Simulation summary

When Cs2FeS2O8 (R-3m) is calculated with DFT (r2SCAN), the largest atomic spin magnetic moment is 3.710 μ_B. We ran hybrid DFT (HSE06) on Mn2PCl (Cm) and found that its largest atomic spin magnetic moment is 3.817 μ_B. We ran PBE+U on FeGaAlO4 (iron gallium aluminum oxide) (Imma) and found that its largest atomic spin magnetic moment is 3.730 μ_B. When V2Fe2Nb2Sn5 (Ibam) is calculated with DFT-PBE, the largest atomic spin magnetic moment is 2.350 μ_B. When Ba2SrIrO6 (barium strontium iridium oxide) (Fm-3m) is calculated with LAK (remark: not the ground state), the largest atomic spin magnetic moment is 1.788 μ_B. We ran PBE+U on SrMn2Sb2O7 (R32) and found that its largest atomic spin magnetic moment is 4.050 μ_B. When SrCoSn2O6 (strontium cobalt tin oxide) (C2/c) is calculated with DFT (r2SCAN), the largest atomic spin magnetic moment is 2.680 μ_B. We ran PBE+U on Mg3EuGe3 (magnesium europium germanide) (Cmcm) and found that its largest atomic spin magnetic moment is 6.740 μ_B. We ran rev-vdW-DF2 on Ba2NiB6O12 (R-3) and found that its largest atomic spin magnetic moment is 1.618 μ_B. When MgNi3O4 (magnesium nickel oxide) (R-3m) is calculated with PW91, the largest atomic spin magnetic moment is 1.349 μ_B. When Ca4Ni2O7 (calcium nickel oxide) (Cmce) is calculated with PBE+U, the largest atomic spin magnetic moment is 1.220 μ_B. When EuCoNiBi2 intermetallic (P4/nmm) is calculated with PBE+U, the largest atomic spin magnetic moment is 6.730 μ_B. We ran hybrid DFT (HSE06) on Sr2TiRuO6 (strontium titanium ruthenium oxide) (P4/mmm) (external pressure of 2 GPa) (remark: doubtful) and found that its largest atomic spin magnetic moment is 1.125 μ_B. We ran DFT-PBEsol on CuCrS2 (R3m) (-2% biaxial strain in the (0001) plane) and found that its largest atomic spin magnetic moment is 2.780 μ_B, its strain energy is 6.802 meV atom⁻¹ and its mean in-plane stress (negative in compression) is -3.304 GPa. In experiments on unstrained CuCrS2 (R3m), the ordered moment is 2.37 μB (for Cr, by neutron diffraction). When Rb4MnO3 (rubidium manganese oxide) (P-1) is calculated with PBE+U, the largest atomic spin magnetic moment is 4.430 μ_B. We ran PBE+U on Eu7TaSi4 (europium tantalum silicide) (Pmn21) and found that its largest atomic spin magnetic moment is 6.850 μ_B.